DFT results

Q: What does DFT (r2SCAN) give for Al3O4F (space group Cc)?
A: The atomic volume is 8.9 Å^3/atom.

Q: What does DFT (r2SCAN) give for Th2Pt4BeSi3 (space group P-4m2, no. 115)?
A: The atomic volume is 17.5 Å^3/atom.

Q: What does DFT (r2SCAN) give for CaPd3Ga5 (space group Cmcm, no. 63)?
A: The atomic volume is 18.3 Å^3/atom.

Q: What does r²SCAN+U+rVV10 give for Cs2AgVBr6 (space group Fm-3m, no. 225)?
A: The atomic volume is 31.0 Å^3/atom.

Task: estimate the r²SCAN+rVV10 result for PbAmI4 (space group C2/m, no. 12).
Answer: atomic volume 42.5 Å^3/atom

Task: estimate the r²SCAN+rVV10 result for Sr4P (space group Pm-3m).
Answer: atomic volume 45.0 Å^3/atom

Task: estimate the r²SCAN+rVV10 result for C12H8Cl4N2 (space group C2/c, no. 15).
Answer: atomic volume 11.4 Å^3/atom

Q: What does r²SCAN+U give for Cu2Fe3Sb(PO4)6 (space group P1)?
A: The atomic volume is 12.1 Å^3/atom.

Q: What does DFT (r2SCAN) give for ordered Hf0.25Zr0.5Ti0.25 (space group I-4m2, no. 119)?
A: The atomic volume is 21.6 Å^3/atom.

Task: estimate the DFT (r2SCAN) result for Ti4V2In3N3 (space group C2/c, no. 15).
Answer: atomic volume 14.0 Å^3/atom

Q: What does r²SCAN+rVV10 give for VBSe3 (space group R-3, no. 148)?
A: The atomic volume is 18.7 Å^3/atom.

Task: estimate the r²SCAN+rVV10 result for GdSCl (space group P2_1/c, no. 14).
Answer: atomic volume 25.0 Å^3/atom

Task: estimate the DFT (r2SCAN) result for LiNd3SiS7 (space group P6_3, no. 173).
Answer: atomic volume 21.5 Å^3/atom

Task: estimate the DFT (r2SCAN) result for Ca2Cu3Si (space group R-3m, no. 166).
Answer: atomic volume 17.0 Å^3/atom

Q: What does DFT (r2SCAN) give for Y2Hf3Si4 (space group P2_1/c, no. 14)?
A: The atomic volume is 19.6 Å^3/atom.

Q: What does DFT (r2SCAN) give for K2UB2O7 (space group C2/c, no. 15)?
A: The atomic volume is 14.8 Å^3/atom.

Q: What does DFT (r2SCAN) give for CaPdAl9 (space group P63/mmc)?
A: The atomic volume is 18.3 Å^3/atom.

Q: What does DFT (r2SCAN) give for V2WRh5 (space group Pbam, no. 55)?
A: The atomic volume is 13.8 Å^3/atom.

Q: What does DFT (r2SCAN) give for CaRu2Zn2B (space group P4/mmm)?
A: The atomic volume is 15.8 Å^3/atom.

Q: What does r²SCAN+rVV10 give for C16H12N8Zn (space group C2/c, no. 15)?
A: The atomic volume is 11.1 Å^3/atom.

Q: What does DFT (r2SCAN) give for ScRu6Ge6 (space group P6/mmm)?
A: The atomic volume is 15.4 Å^3/atom.

Q: What does r²SCAN+rVV10 give for Ba3GeO (space group Pm-3m, no. 221)?
A: The atomic volume is 30.5 Å^3/atom.

Q: What does DFT (r2SCAN) give for Rh4CuAl3 (space group Pmmm, no. 47)?
A: The atomic volume is 13.1 Å^3/atom.

Task: estimate the DFT (r2SCAN) result for TaNb14Au (space group P4/mmm).
Answer: atomic volume 17.9 Å^3/atom

Task: estimate the r²SCAN+rVV10 result for K3BAs2 (space group C2/c, no. 15).
Answer: atomic volume 30.3 Å^3/atom

Task: estimate the DFT (r2SCAN) result for Nb14VGa (space group P4/mmm, no. 123).
Answer: atomic volume 17.6 Å^3/atom

Task: estimate the DFT (r2SCAN) result for LaCu2Al3 (space group P6/mmm, no. 191).
Answer: atomic volume 17.6 Å^3/atom

In the lab, C2H4N4O (P21/c) shows a volume of 10.02 Å³/atom (100 K, diffraction).
Task: estimate the r²SCAN+rVV10 result for C2H4N4O (space group P21/c).
Answer: atomic volume 9.4 Å^3/atom

Q: What does DFT (r2SCAN) give for Nb10Ge6P (space group P-31m, no. 162)?
A: The atomic volume is 16.5 Å^3/atom.

Task: estimate the DFT (r2SCAN) result for PbZn(SeO4)2 (space group R-3, no. 148).
Answer: atomic volume 12.9 Å^3/atom

Q: What does r²SCAN+rVV10 give for C10H11FeN4O3S (space group P-1, no. 2)?
A: The atomic volume is 10.3 Å^3/atom.

Q: What does DFT (r2SCAN) give for Y2Au3Al4Si2 (space group Cmmm, no. 65)?
A: The atomic volume is 19.0 Å^3/atom.